Simulation summary

According to MACE-MPA-0 (machine-learned potential), rhombohedral WTaCo3Ir (space group R3m) has a ΔHf of -0.15 eV/atom.

According to r²SCAN, In3GaAs3P (space group P4/mmm) (-2.4% biaxial strain in the (001) plane) has an average volume per atom of 20.8 Å³/atom.

At the r2SCAN+rVV10 level, Sn5Se2I6 (space group C2/m) shows a ΔHf of -0.68 eV/atom.

At the HSE06 level, AgSn4 (space group Ccce) shows a min. optical phonon freq. at Γ (imag. as negative) of 15.10 cm^-1.

At the PET-OMat-S (machine-learned potential) level, tetragonal GaAsS4 (space group I-4) shows a bulk modulus K of 16 GPa.

At the r²SCAN level, rhombohedral YNi2TaO6 (space group R3) (remark: doubtful) shows a direction-averaged hole mass mh (harmonic mean) of 3.856 mₑ.

At the GGA-PBEsol level, Al5N2Sb3 (space group Cm) shows an average volume per atom of 19.4 Å³/atom.

According to AM05, pyrite-type SiO2 (space group Pa-3) has an average volume per atom of 7.3 Å³/atom. Measurements on SiO2 (P3121) find a volume of 12.58 Å³/atom (diffraction).

According to GGA-PBEsol, rhombohedral Ti2CoRuSi2 (space group R3m) has an average volume per atom of 15.2 Å³/atom.

At the PET-MAD-S 1.6 (machine-learned potential) level, hexagonal La6CuAgAl6Si4 (space group P-62m) (remark: without LO-TO splitting) shows a highest phonon wavenumber at q = 0 (without LO–TO splitting) of 275 cm^-1.

According to GGA-PBEsol, tetragonal LaRhPdSbAs (space group P4/nmm) (biaxially strained by -4.5% in the (001) plane, cell otherwise fixed) has an energy difference ΔE with respect to the unstrained lattice of 83.05 meV/atom and an avg. in-plane stress (+ = tension) of -15.89 GPa.

At the PET-OMat-S+D3(BJ) (machine-learned potential) level, triclinic LiCd2GaSe3S (space group P1) shows a bulk modulus K of 44 GPa.

According to GGA-PBEsol, orthorhombic Ca3PbSe4 (space group Imma) has a ΔHf of -1.65 eV/atom.

At the GGA-PBEsol level, tetragonal Ga3NAs2 (space group I-4m2) (biaxial ε∥ = +1.6%, (001) plane) shows an energy difference ΔE with respect to the unstrained lattice of 4.072 meV/atom and an avg. in-plane stress (+ = tension) of 2.207 GPa.

At the GGA-PBEsol level, rhombohedral La2Rh3Hg (space group R-3m) shows an elastic stiffness coefficient c33 of 219.1 GPa, an elastic stiffness coefficient c44 of 31.77 GPa, a Poisson's ratio from the Hill-averaged bulk and shear moduli of 0.358, a longitudinal sound velocity vl (polycrystalline) of 4.076 km s⁻¹, an aggregate shear-wave velocity VS of 1.915 km s⁻¹ and a θD from elastic constants of 238.4 K.

At the vdW-DF-C09 level, cubic CrMn2Fe (space group Fm-3m) (remark: doubtful: it includes the strain energy of another functional's geometry) shows a ΔHf of 0.16 eV/atom.